Relaxed structures from a DFT study of Bi on Ba's site in BaTiO3 (R3m)

They can include metastable forms and reference structures, such as a clean host or a free molecule. Learned potentials proposed many of the starting structures, and made any amorphous part.

A periodic cell (Ba11BiO36Ti12, charge +1), relaxed in r2SCAN with forces of up to 0.20 eV/Å left:
60
Lattice="-5.6797 6.5584 -4.6628 2.8399 8.198 4.6628 5.6797 6.5584 -4.6628" pbc="T T T"
Ba -0.031 9.856 -6.98
O 2.844 9.794 -6.907
O -2.83 9.869 -6.946
O -1.377 12.328 -6.897
O 1.427 12.313 -6.904
O 0.013 14.764 -6.898
O 1.45 17.258 -6.892
Ti 0.011 13.124 -5.976
Ti 2.744 8.248 -5.857
Ba -0.018 6.563 -4.652
Ba 2.842 11.483 -4.654
O -2.822 6.576 -4.593
O 2.998 6.55 -4.582
O -1.383 9.048 -4.56
O 1.434 9.001 -4.58
O 4.304 9.023 -4.57
O -4.248 9.063 -4.59
O 0.021 11.442 -4.563
O 1.447 13.977 -4.575
O 4.232 13.972 -4.581
O 2.832 16.448 -4.593
Ti 5.694 9.781 -3.605
Ti -0.037 9.864 -3.566
Ti 2.8 14.691 -3.525
Ti 2.736 4.866 -3.447
Ba -0.042 3.271 -2.311
O 1.43 5.76 -2.28
Ba -2.854 8.188 -2.332
Ba 2.847 8.195 -2.323
O -1.438 10.696 -2.252
Ba -0.032 13.126 -2.327
O 2.817 13.142 -2.268
Ba 5.626 13.081 -2.341
O 1.386 15.617 -2.253
O -1.384 5.769 -2.234
O 0.008 8.172 -2.222
O 1.433 10.678 -2.237
O 4.199 10.692 -2.224
O -1.406 15.614 -2.222
O 4.295 15.591 -2.238
O -2.857 13.223 -2.132
Ti -0.05 6.58 -1.222
Ti -2.859 11.376 -1.176
Ti 2.803 11.442 -1.226
Ti -0.052 16.323 -1.199
Bi 8.092 14.535 -0.312
Ba 2.834 4.937 0.026
Ba -0.008 9.839 0.024
Ba 5.658 9.833 0.014
O 0.004 4.892 0.09
O 1.44 7.399 0.108
O 4.224 7.411 0.103
O 2.814 9.852 0.102
O -1.404 12.35 0.089
O 1.378 12.34 0.087
O 4.296 12.344 0.089
O 7.159 12.447 0.061
Ti 2.83 8.191 1.074
Ti -0.056 13.15 1.065
O 1.471 8.976 2.537

A periodic cell (Ba11BiO36Ti12, charge +1), relaxed in r2SCAN with forces of up to 0.29 eV/Å left:
60
Lattice="-5.6797 6.5584 -4.6628 2.8399 8.198 4.6628 5.6797 6.5584 -4.6628" pbc="T T T"
Ba -0.011 9.879 -6.995
O -2.856 9.808 -6.905
O 2.844 9.797 -6.911
O -1.418 12.316 -6.877
O 1.404 12.316 -6.895
O -0.003 14.766 -6.893
O 1.448 17.263 -6.892
Ti -0.005 13.125 -5.986
Ti 2.759 8.252 -5.864
Ba -0.018 6.565 -4.664
Ba 2.84 11.488 -4.668
O -2.863 6.565 -4.564
O 2.881 6.563 -4.564
O -1.416 9.034 -4.58
O 1.413 9.023 -4.583
O 4.293 9.022 -4.576
O 0.001 11.44 -4.554
O 1.446 13.988 -4.576
O 4.218 13.99 -4.575
O 2.83 16.455 -4.592
Ti 5.678 9.794 -3.596
Ti -0.02 9.863 -3.554
Ti 2.827 14.696 -3.548
Ba -0.008 3.311 -2.335
O 1.399 5.777 -2.252
Ba -2.853 8.193 -2.333
Ba 2.85 8.207 -2.336
O -1.446 10.698 -2.253
Ba -0.003 13.124 -2.333
O 2.826 13.14 -2.272
Ba 5.659 13.105 -2.341
O -1.401 5.771 -2.245
O -0.004 8.188 -2.239
O 1.432 10.68 -2.244
O 4.204 10.698 -2.232
O 1.357 15.613 -2.248
O 4.291 15.602 -2.239
O -2.847 13.224 -2.146
O -1.498 15.553 -2.096
Ti -0.007 6.553 -1.257
Ti -2.854 11.382 -1.17
Ti 2.822 11.471 -1.238
Ti 0.036 16.439 -1.201
Ba 2.828 4.936 0.021
Ba -0.016 9.857 0.017
Ba 5.666 9.861 0.009
O 1.394 2.488 0.097
O -0.006 4.905 0.09
O 1.434 7.418 0.101
O 4.233 7.428 0.106
O 2.827 9.863 0.107
O 1.374 12.342 0.077
O -1.432 12.385 0.07
O 4.296 12.352 0.08
O 7.114 12.403 0.07
Ti 2.834 8.208 1.026
Ti -0.039 13.167 1.061
Ti 5.688 13.162 1.075
O 1.469 8.985 2.553
Bi 2.776 8.136 4.161

A periodic cell (Ba11BiO36Ti12, charge +1), relaxed in r2SCAN with forces of up to 0.26 eV/Å left:
60
Lattice="-5.6797 6.5584 -4.6628 2.8399 8.198 4.6628 5.6797 6.5584 -4.6628" pbc="T T T"
O 1.344 12.311 -6.958
O 1.413 17.231 -6.919
Ti -0.034 13.106 -5.996
O -3.005 6.594 -4.657
Ba 2.813 11.441 -4.686
O 2.797 6.586 -4.635
O -1.45 8.993 -4.608
O 1.358 9.021 -4.595
O 4.235 9.03 -4.631
O -0.035 11.417 -4.59
O 4.204 13.947 -4.601
O 1.429 13.953 -4.602
O 2.813 16.431 -4.616
Ti -0.01 9.809 -3.603
Ti 5.65 9.756 -3.633
Ti 2.839 14.647 -3.547
Ba -2.872 8.147 -2.356
Ba 2.836 8.162 -2.369
Ba 0.012 13.057 -2.37
O 5.641 18.072 -2.36
O 2.82 3.294 -2.331
O -1.46 5.738 -2.314
O 1.364 5.743 -2.273
O 4.232 5.749 -2.253
O 5.649 8.19 -2.266
O 1.421 10.648 -2.259
O -1.477 10.663 -2.259
O 4.19 10.658 -2.259
O 2.818 13.109 -2.297
Ba 5.666 13.057 -2.331
O 1.332 15.583 -2.263
O 4.256 15.578 -2.279
Ba 2.838 18.003 -2.324
O -0.027 8.145 -2.246
Ti 2.827 11.41 -1.251
Ti 0.02 6.543 -1.236
Ti -2.87 11.312 -1.209
Ti 5.693 16.234 -1.165
Ti 0.004 16.31 -1.181
Bi -2.606 14.364 -0.308
O 1.367 2.499 0.048
Ba 2.819 4.895 -0.001
Ba -0.019 9.813 0.007
Ba 5.652 9.802 -0.001
O 1.355 12.328 0.04
O -1.501 12.449 0.017
Ba 2.823 14.719 -0.005
O -0.044 4.886 0.058
O 1.402 7.362 0.06
O 4.197 7.4 0.08
O 2.809 9.827 0.067
O 4.289 12.312 0.054
O 7.122 12.433 0.056
Ti 2.822 8.177 1.062
Ti 5.666 13.028 1.135
Ti 0.064 13.024 1.206
Ba 2.835 11.431 2.332
O 1.372 9.005 2.41
O 2.826 6.645 2.476
O 4.172 8.978 2.474

A periodic cell (Ba25BiO78Ti26, charge +1), relaxed in r2SCAN with forces of up to 0.13 eV/Å left:
130
Lattice="-2.8399 11.4772 -4.6628 -8.5196 -1.6396 -9.3255 -5.6797 6.5584 9.3255" pbc="T T T"
O -9.932 4.098 -11.555
O -9.94 9.012 -11.545
Ti -11.346 9.831 -10.625
Ba -8.53 8.178 -9.316
O -8.527 3.222 -9.218
O -9.969 5.73 -9.212
O -11.362 8.149 -9.215
O -12.81 10.665 -9.219
O -9.919 10.663 -9.221
O -7.13 10.659 -9.216
O -14.209 13.08 -9.214
Ti -8.508 1.567 -8.253
Ti -11.366 6.543 -8.239
Ti -8.549 11.456 -8.242
Ba -8.53 4.883 -6.987
Ba -11.368 9.823 -6.989
Ba -5.744 9.793 -6.996
O -8.516 -0.017 -6.883
O -9.978 2.454 -6.883
O -7.069 2.461 -6.881
O -11.377 4.872 -6.879
O -5.676 4.887 -6.885
O -12.816 7.38 -6.879
O -9.932 7.369 -6.882
O -7.139 7.369 -6.883
O -8.536 9.792 -6.878
O -12.762 12.299 -6.885
O -9.968 12.3 -6.88
Ti -11.356 3.25 -5.907
Ti -5.693 3.26 -5.906
Ti -8.558 8.163 -5.905
Ti -11.379 13.103 -5.895
Bi -3.213 11.258 -4.962
Ba -8.523 1.63 -4.651
O -9.925 4.1 -4.556
O -7.133 4.11 -4.55
Ba -11.374 6.536 -4.644
Ba -5.709 6.53 -4.644
O -12.765 9.016 -4.558
O -4.211 9.153 -4.559
O -11.361 11.432 -4.551
O -5.539 11.447 -4.56
Ba -14.187 11.471 -4.641
Ba -8.554 11.455 -4.641
O -12.814 13.942 -4.552
O -15.609 13.961 -4.557
O -5.677 1.607 -4.544
O -4.233 4.12 -4.539
O -8.531 6.528 -4.548
O -9.967 9.009 -4.549
O -7.054 9.035 -4.546
O -9.903 13.942 -4.544
Ti -8.549 4.902 -3.566
Ti -2.839 4.896 -3.555
Ti -11.378 9.803 -3.563
Ti -14.244 14.78 -3.586
Ti -5.751 9.789 -3.462
Ba -11.372 3.264 -2.305
Ba -5.71 3.271 -2.32
Ba -14.203 8.177 -2.301
Ba -8.562 8.163 -2.296
O -5.667 8.184 -2.26
Ba -2.834 8.201 -2.308
O -7.097 10.66 -2.257
Ba -11.386 13.104 -2.324
Ba -5.667 13.102 -2.311
O -4.219 0.815 -2.202
O -8.524 3.243 -2.219
O -2.833 3.229 -2.23
O -12.797 5.718 -2.18
O -9.987 5.731 -2.226
O -4.291 5.746 -2.216
O -7.074 5.756 -2.212
O -11.378 8.146 -2.229
O -12.807 10.651 -2.226
O -9.905 10.656 -2.215
O -4.231 10.664 -2.212
O -14.211 13.063 -2.219
O -8.518 13.072 -2.22
O -12.753 15.586 -2.216
Ti -2.924 1.674 -1.176
Ti -11.409 6.513 -1.214
Ti -5.682 6.524 -1.217
Ti -14.207 11.453 -1.24
Ti -8.549 11.475 -1.215
Ba -8.537 4.905 0.015
Ba -2.829 4.914 0.027
Ba -11.376 9.81 0.01
Ba -5.678 9.827 0.03
Ba -8.527 14.738 0.022
O -4.261 2.433 0.103
O -1.39 2.442 0.103
O -11.348 4.896 0.099
O -5.673 4.875 0.103
O -12.787 7.378 0.098
O -9.908 7.385 0.119
O -7.115 7.383 0.106
O -4.249 7.379 0.102
O -8.511 9.802 0.1
O -12.759 12.29 0.111
O -9.957 12.29 0.104
O -7.08 12.295 0.106
O -11.364 14.705 0.109
Ti -5.709 3.281 1.126
Ti -8.526 8.184 1.095
Ti -11.382 13.087 1.089
Ti -5.668 13.099 1.079
Ba -11.375 6.541 2.328
Ba -5.683 6.548 2.348
Ba -8.525 11.447 2.342
O -7.112 4.093 2.436
O -4.249 4.09 2.436
O -8.512 6.518 2.448
O -9.958 9.022 2.449
O -5.694 11.449 2.444
O -7.15 13.97 2.442
O -7.081 9.024 2.451
O -9.923 13.963 2.455
O -8.554 16.463 2.573
Ti -8.54 4.904 3.425
Ti -5.682 9.833 3.421
Ti -8.525 14.659 3.482
Ba -8.535 8.183 4.68
O -7.089 5.734 4.801
O -4.304 5.727 4.796
O -5.708 8.166 4.796
O -7.139 10.682 4.777
O -8.541 13.124 4.764
Ti -5.684 6.547 5.742
O -7.059 7.314 7.236

A periodic cell (Ba25BiO78Ti26, charge +1), relaxed in r2SCAN:
130
Lattice="-2.8399 11.4772 -4.6628 -8.5196 -1.6396 -9.3255 -5.6797 6.5584 9.3255" pbc="T T T"
O -9.925 4.113 -11.557
O -9.944 9.024 -11.54
Ti -11.358 9.836 -10.636
Ba -8.526 8.195 -9.314
O -8.522 3.235 -9.22
O -9.963 5.747 -9.217
O -11.36 8.165 -9.215
O -12.81 10.675 -9.219
O -9.91 10.68 -9.221
O -7.119 10.673 -9.22
O -14.205 13.096 -9.216
Ti -8.518 1.591 -8.245
Ti -11.357 6.561 -8.241
Ti -8.533 11.47 -8.243
Ba -8.523 4.908 -6.99
Ba -11.356 9.839 -6.994
Ba -5.7 9.825 -6.986
O -8.519 -0.005 -6.878
O -9.969 2.466 -6.889
O -7.067 2.473 -6.887
O -11.365 4.888 -6.88
O -5.675 4.897 -6.888
O -12.812 7.394 -6.88
O -9.921 7.391 -6.88
O -7.127 7.389 -6.888
O -8.522 9.812 -6.888
O -12.753 12.311 -6.886
O -9.956 12.315 -6.882
Ti -11.347 3.266 -5.911
Ti -5.685 3.271 -5.91
Ti -8.522 8.193 -5.902
Ti -11.36 13.117 -5.904
Ba -8.518 1.637 -4.65
Ba -5.692 6.561 -4.652
O -9.913 4.112 -4.556
O -7.12 4.117 -4.558
O -8.521 6.535 -4.551
Ba -11.349 6.561 -4.647
O -12.759 9.035 -4.56
O -9.964 9.029 -4.551
O -7.053 9.044 -4.557
O -4.246 9.084 -4.564
Ba -14.188 11.486 -4.646
O -11.357 11.451 -4.556
Ba -8.522 11.465 -4.648
O -5.638 11.465 -4.558
O -9.903 13.949 -4.551
O -15.624 13.994 -4.566
O -12.816 13.959 -4.556
O -5.673 1.622 -4.549
O -4.224 4.128 -4.548
Ti -8.513 4.912 -3.578
Ti -2.835 4.904 -3.554
Ti -11.363 9.842 -3.574
Ti -5.651 9.858 -3.573
Ti -14.232 14.78 -3.579
Ba -11.345 3.269 -2.318
Ba -5.688 3.284 -2.322
Ba -14.197 8.213 -2.314
Ba -8.506 8.201 -2.328
Ba -2.837 8.22 -2.315
Ba -11.37 13.116 -2.324
Ba -5.667 13.108 -2.317
O -4.198 0.835 -2.217
O -2.819 3.237 -2.229
O -8.516 3.256 -2.224
O -9.999 5.745 -2.222
O -4.278 5.747 -2.226
O -7.077 5.753 -2.223
O -11.384 8.141 -2.224
O -5.668 8.167 -2.233
O -12.805 10.669 -2.229
O -9.917 10.663 -2.224
O -7.121 10.675 -2.229
O -4.252 10.664 -2.214
O -14.208 13.083 -2.229
O -8.52 13.09 -2.225
O -12.755 15.595 -2.229
O -12.85 5.695 -2.079
Ti -2.903 1.67 -1.171
Ti -11.307 6.585 -1.178
Ti -5.67 6.562 -1.247
Ti -14.206 11.476 -1.242
Ti -8.52 11.477 -1.242
Ba -8.515 4.911 0.009
Ba -2.832 4.93 0.02
Ba -11.368 9.843 0.011
Ba -5.676 9.837 0.01
Ba -8.521 14.744 0.018
O -1.388 2.446 0.101
O -4.255 2.458 0.096
O -11.38 4.904 0.11
O -5.673 4.879 0.109
O -12.805 7.368 0.107
O -9.937 7.379 0.097
O -7.133 7.39 0.108
O -4.242 7.388 0.106
O -8.524 9.8 0.107
O -12.759 12.309 0.103
O -9.966 12.311 0.109
O -7.083 12.31 0.111
O -11.361 14.729 0.101
Ti -5.695 3.29 1.113
Ti -8.507 8.204 1.106
Ti -11.371 13.109 1.084
Ti -5.67 13.112 1.077
Ba -11.372 6.553 2.343
Ba -5.676 6.557 2.326
Ba -8.526 11.468 2.337
O -7.117 4.11 2.433
O -4.241 4.107 2.441
O -8.517 6.53 2.438
O -9.957 9.027 2.44
O -7.082 9.03 2.441
O -5.689 11.459 2.44
O -9.907 13.984 2.441
O -7.141 13.985 2.445
O -8.526 16.479 2.562
Ti -8.539 4.913 3.418
Ti -5.674 9.853 3.419
Ti -8.523 14.676 3.488
Ba -8.532 8.2 4.678
O -7.077 5.755 4.786
O -4.284 5.755 4.792
O -5.685 8.181 4.793
O -7.131 10.688 4.771
O -8.522 13.131 4.759
Ti -5.679 6.558 5.705
O -7.035 7.337 7.239
Bi -5.705 6.519 8.864

A periodic cell (Ba25BiO78Ti26, charge +1), relaxed in r2SCAN with forces of up to 0.12 eV/Å left:
130
Lattice="-2.8399 11.4772 -4.6628 -8.5196 -1.6396 -9.3255 -5.6797 6.5584 9.3255" pbc="T T T"
O -9.907 4.107 -11.547
O -9.973 9.017 -11.525
Ti -11.368 9.816 -10.612
Ba -8.523 8.171 -9.288
O -8.518 3.258 -9.236
O -9.96 5.735 -9.212
O -11.362 8.144 -9.207
O -7.116 10.64 -9.209
O -12.802 10.651 -9.21
O -9.904 10.66 -9.207
O -14.192 13.066 -9.207
Ti -8.528 1.536 -8.227
Ti -11.353 6.538 -8.229
Ti -8.515 11.443 -8.232
Ba -8.515 4.888 -6.974
Ba -11.348 9.809 -6.983
Ba -5.661 9.803 -6.96
O -8.524 -0.012 -6.885
O -9.965 2.453 -6.879
O -7.063 2.459 -6.874
O -11.357 4.866 -6.867
O -5.668 4.875 -6.875
O -12.802 7.366 -6.866
O -9.907 7.37 -6.867
O -7.114 7.367 -6.872
O -8.509 9.789 -6.873
O -12.743 12.281 -6.869
O -9.949 12.283 -6.869
Ti -11.342 3.247 -5.899
Ti -5.682 3.249 -5.9
Ti -8.5 8.175 -5.888
Ti -11.331 13.083 -5.894
Ba -8.506 1.613 -4.642
Ba -11.339 6.532 -4.635
Ba -5.67 6.535 -4.633
Ba -14.19 11.442 -4.628
Ba -8.506 11.449 -4.637
O -5.688 11.461 -4.56
O -15.676 14.065 -4.557
O -5.665 1.596 -4.537
O -9.899 4.089 -4.54
O -7.106 4.092 -4.542
O -4.213 4.11 -4.544
O -8.508 6.511 -4.533
O -12.754 9.009 -4.545
O -9.959 9.01 -4.537
O -7.053 9.023 -4.541
O -4.272 9.045 -4.546
O -11.358 11.429 -4.54
O -12.83 13.945 -4.543
O -9.922 13.921 -4.535
Ti -8.489 4.891 -3.562
Ti -11.346 9.818 -3.567
Ti -5.631 9.838 -3.572
Ti -2.826 4.799 -3.497
Ti -14.126 14.679 -3.441
Ba -11.307 3.229 -2.316
Ba -5.659 3.245 -2.298
Ba -14.18 8.15 -2.295
Ba -8.485 8.189 -2.315
Ba -2.832 8.177 -2.304
O -14.214 13.107 -2.26
Ba -11.342 13.079 -2.295
Ba -5.668 13.087 -2.314
O -12.788 15.568 -2.253
O -4.202 0.824 -2.206
O -8.504 3.226 -2.207
O -2.819 3.272 -2.244
O -9.978 5.721 -2.197
O -7.073 5.729 -2.21
O -4.275 5.737 -2.216
O -11.37 8.123 -2.212
O -5.667 8.147 -2.209
O -9.918 10.64 -2.206
O -4.254 10.649 -2.209
O -12.804 10.657 -2.214
O -7.124 10.659 -2.205
O -8.52 13.072 -2.203
O -12.829 5.67 -2.089
Ti -2.798 1.547 -1.184
Ti -5.661 6.537 -1.236
Ti -11.268 6.576 -1.171
Ti -14.199 11.384 -1.189
Ti -8.51 11.46 -1.229
Bi -13.813 4.66 -0.292
Ba -8.498 4.889 0.028
Ba -2.839 4.894 0.03
Ba -11.359 9.82 0.032
Ba -5.671 9.816 0.021
Ba -8.508 14.722 0.039
O -4.283 2.459 0.124
O -1.41 2.478 0.103
O -11.516 4.881 0.115
O -5.685 4.867 0.125
O -9.941 7.336 0.112
O -12.814 7.376 0.117
O -7.134 7.367 0.128
O -4.238 7.367 0.122
O -8.525 9.769 0.128
O -12.755 12.297 0.11
O -9.962 12.288 0.125
O -7.078 12.284 0.13
O -11.368 14.706 0.108
Ti -5.665 3.251 1.104
Ti -8.487 8.189 1.127
Ti -11.362 13.09 1.099
Ti -5.663 13.09 1.093
Ba -11.365 6.531 2.36
Ba -5.664 6.531 2.351
O -9.954 9.001 2.45
Ba -8.515 11.44 2.362
O -9.9 13.96 2.438
O -7.138 4.088 2.461
O -4.241 4.089 2.459
O -8.52 6.495 2.459
O -7.08 8.995 2.451
O -5.678 11.421 2.455
O -7.116 13.956 2.456
O -8.501 16.47 2.569
Ti -5.659 9.82 3.436
Ti -8.494 4.902 3.456
Ti -8.511 14.612 3.511
Ba -8.518 8.163 4.695
O -7.077 5.709 4.787
O -4.28 5.727 4.809
O -5.667 8.143 4.804
O -7.117 10.66 4.781
O -8.501 13.137 4.753
Ti -5.666 6.527 5.756
O -7.103 7.368 7.141

A periodic cell (Ba11BiO36Ti12, charge +1), relaxed in HSE06 with forces of up to 0.15 eV/Å left:
60
Lattice="-5.6797 6.5584 -4.6628 2.8399 8.198 4.6628 5.6797 6.5584 -4.6628" pbc="T T T"
O 2.846 9.771 -6.886
O -2.835 9.866 -6.94
O -1.366 12.334 -6.855
O 1.43 12.319 -6.881
O 0.017 14.764 -6.878
O 1.468 17.264 -6.868
Ti 0.022 13.131 -6.014
Ba 2.848 11.467 -4.672
O 2.991 6.536 -4.556
O -2.812 6.571 -4.595
O 1.426 9.001 -4.566
O 4.31 9.044 -4.554
O -4.252 9.081 -4.581
O 1.463 13.985 -4.554
O 4.214 13.974 -4.563
O 2.832 16.429 -4.582
O -1.36 9.061 -4.543
O 0.028 11.428 -4.548
Ti 5.699 9.778 -3.643
Ti -0.019 9.861 -3.609
Ti 2.807 14.698 -3.577
Ba -2.855 8.182 -2.366
Ba 5.624 13.076 -2.357
Ba -0.053 3.271 -2.324
O 1.428 5.765 -2.268
Ba 2.855 8.194 -2.347
Ba -0.035 13.114 -2.346
O 2.813 13.128 -2.254
Ba 2.804 18.057 -2.349
O -1.367 5.781 -2.212
O 0.008 8.159 -2.203
O -1.458 10.703 -2.237
O 1.438 10.684 -2.214
O 4.183 10.707 -2.193
O -1.391 15.626 -2.217
O 1.364 15.629 -2.237
O 4.302 15.597 -2.211
O -2.864 13.208 -2.105
Ti -0.029 6.575 -1.268
Ti 2.791 11.454 -1.271
Ti -2.853 11.36 -1.199
Ti -0.052 16.337 -1.246
Ti 5.575 16.447 -1.218
Bi 8.068 14.509 -0.324
Ba 2.83 4.926 0.003
Ba -0.016 9.843 0.011
Ba 5.657 9.834 -0.008
Ba 2.813 14.76 -0.013
O 0.003 4.882 0.111
O 1.449 7.404 0.127
O 4.21 7.418 0.131
O 2.803 9.837 0.123
O -1.381 12.345 0.104
O 1.368 12.354 0.111
O 4.307 12.355 0.117
O 7.145 12.445 0.087
Ti 2.823 8.197 1.042
Ti -0.054 13.166 1.019
Ti 5.575 13.06 1.191
O 1.459 8.972 2.57

A periodic cell (Ba11BiO36Ti12, net moment 1 μB), relaxed in HSE06 with forces of up to 0.16 eV/Å left:
60
Lattice="-5.6797 6.5584 -4.6628 2.8399 8.198 4.6628 5.6797 6.5584 -4.6628" pbc="T T T"
Ba -0.03 9.871 -7.016
O 2.854 9.766 -6.876
O -1.365 12.346 -6.867
O 1.422 12.31 -6.876
O 0.014 14.771 -6.863
O 1.459 17.27 -6.867
Ti 0.013 13.139 -6.003
Ba -0.024 6.548 -4.651
Ba 2.842 11.488 -4.662
O -2.788 6.502 -4.554
O 3.01 6.573 -4.579
O -1.373 9.046 -4.575
O 1.411 8.999 -4.573
O 4.282 13.944 -4.613
O 1.469 13.97 -4.576
O 2.847 16.43 -4.612
O 4.29 9.062 -4.547
O 0.016 11.419 -4.546
O -1.449 13.965 -4.543
Ti 5.672 9.794 -3.62
Ti -0.037 9.857 -3.602
Ti 2.712 14.759 -3.507
Ti 2.7 4.867 -3.434
Ba 5.615 13.087 -2.36
Ba -0.044 3.27 -2.308
O 2.87 3.375 -2.335
O 1.438 5.775 -2.287
Ba -2.865 8.18 -2.348
Ba 2.833 8.195 -2.333
O -1.457 10.701 -2.259
Ba -0.042 13.128 -2.327
O 2.829 13.097 -2.265
O -1.404 15.6 -2.252
O 1.507 15.556 -2.341
O -1.369 5.766 -2.216
O -0.003 8.173 -2.226
O 1.436 10.677 -2.223
O 4.19 10.694 -2.19
O 4.322 15.587 -2.225
O -2.848 13.199 -2.118
Ti 2.787 11.468 -1.264
Ti -0.107 6.618 -1.198
Ti -2.859 11.369 -1.199
Ti -0.085 16.359 -1.167
Ti 5.577 16.433 -1.206
Bi 8.068 14.507 -0.332
Ba 2.808 4.948 0.001
Ba -0.011 9.828 0.016
Ba 5.641 9.858 0.019
O 1.392 2.54 0.118
O 0.003 4.899 0.11
O 1.47 7.406 0.124
O 2.819 9.828 0.121
O -1.368 12.312 0.102
O 1.4 12.312 0.104
O 4.298 12.362 0.091
O 7.172 12.464 0.056
Ti -0.042 13.143 1.04
Ti 2.858 8.21 1.058
O 1.468 8.974 2.559

A periodic cell (Ba11BiO36Ti12, charge +1), relaxed in DD-RSH-CAM with forces of up to 0.14 eV/Å left:
60
Lattice="-5.6797 6.5584 -4.6628 2.8399 8.198 4.6628 5.6797 6.5584 -4.6628" pbc="T T T"
Ba -0.031 9.86 -7.009
O 2.843 9.756 -6.878
O -2.833 9.866 -6.938
O -1.356 12.337 -6.856
O 1.435 12.324 -6.886
O 0.024 14.76 -6.879
O 1.473 17.262 -6.867
Ti 0.03 13.13 -6.022
Ba 2.855 11.473 -4.68
O 2.992 6.526 -4.55
O -2.81 6.568 -4.596
O 1.427 9.002 -4.565
O 4.315 9.043 -4.55
O -4.247 9.082 -4.583
O 1.466 13.991 -4.557
O 4.208 13.981 -4.554
O 2.833 16.429 -4.579
O -1.349 9.064 -4.537
O 0.032 11.42 -4.543
Ti 5.706 9.771 -3.654
Ti -0.013 9.861 -3.61
Ti 2.806 14.702 -3.582
Ba -2.842 8.188 -2.368
Ba -0.032 13.121 -2.352
Ba 5.617 13.064 -2.361
Ba -0.06 3.274 -2.325
O 1.428 5.767 -2.264
Ba 2.86 8.198 -2.346
O 2.811 13.124 -2.255
O -1.359 5.788 -2.212
O 0.013 8.152 -2.199
O -1.462 10.71 -2.228
O 1.437 10.687 -2.216
O 4.17 10.71 -2.185
O -1.389 15.632 -2.222
O 1.357 15.635 -2.233
O 4.304 15.597 -2.209
O -2.871 13.203 -2.097
Ti -0.022 6.574 -1.272
Ti 2.784 11.46 -1.277
Ti -0.059 16.335 -1.252
Ti -2.856 11.361 -1.201
Ti 5.573 16.439 -1.217
Bi 8.051 14.501 -0.336
Ba 2.839 4.93 0.004
Ba -0.012 9.847 0.008
Ba 5.657 9.836 -0.013
Ba 2.811 14.761 -0.019
O 0.01 4.872 0.114
O 1.446 7.403 0.13
O 4.202 7.427 0.135
O 2.797 9.83 0.127
O -1.383 12.346 0.105
O 1.362 12.355 0.111
O 4.307 12.357 0.125
O 7.137 12.451 0.094
Ti 2.819 8.198 1.041
Ti -0.06 13.167 1.008
Ti 5.567 13.056 1.191
O 1.45 8.964 2.574

A periodic cell (Ba11BiO36Ti12, net moment 1 μB), relaxed in DD-RSH-CAM with forces of up to 0.17 eV/Å left:
60
Lattice="-5.6797 6.5584 -4.6628 2.8399 8.198 4.6628 5.6797 6.5584 -4.6628" pbc="T T T"
Ba -0.039 9.873 -7.019
O 2.853 9.764 -6.873
O 1.416 12.311 -6.873
O -1.357 12.357 -6.861
O 0.013 14.77 -6.862
O 1.468 17.272 -6.857
Ti 0.016 13.147 -6.006
Ba 2.841 11.488 -4.663
O -2.791 6.493 -4.552
O 3.005 6.572 -4.579
O -1.373 9.044 -4.571
O 1.406 8.998 -4.574
O 4.291 13.94 -4.619
O 1.479 13.971 -4.578
O 2.848 16.425 -4.612
O 4.294 9.07 -4.541
O 0.015 11.407 -4.541
Ti 5.675 9.794 -3.622
Ti -0.033 9.852 -3.603
Ti 2.718 14.762 -3.517
Ti 2.701 4.871 -3.435
Ba 5.613 13.083 -2.365
O 1.516 15.546 -2.353
Ba -0.049 3.273 -2.31
O 2.865 3.384 -2.343
O 1.446 5.771 -2.292
Ba -2.87 8.177 -2.349
Ba 2.832 8.197 -2.333
O -1.46 10.7 -2.257
Ba -0.042 13.126 -2.334
O 2.825 13.092 -2.263
O -1.409 15.6 -2.264
O -1.36 5.766 -2.211
O -0.003 8.164 -2.224
O 1.438 10.68 -2.221
O 4.184 10.697 -2.181
O 4.331 15.592 -2.218
O -2.85 13.194 -2.112
Ti 2.786 11.472 -1.268
Ti -0.103 6.617 -1.202
Ti -2.851 11.37 -1.204
Ti -0.083 16.36 -1.171
Ti 5.579 16.435 -1.203
Bi 8.052 14.497 -0.339
Ba 2.805 4.95 0.001
Ba -0.009 9.827 0.014
Ba 5.644 9.859 0.013
Ba 2.809 14.742 0.008
O 1.386 2.542 0.119
O 0 4.892 0.117
O 1.477 7.409 0.13
O 4.226 7.412 0.122
O 2.818 9.828 0.121
O -1.366 12.309 0.107
O 1.389 12.312 0.108
O 4.301 12.369 0.096
O 7.171 12.47 0.054
Ti -0.047 13.143 1.036
Ti 2.868 8.221 1.06
O 1.461 8.972 2.569
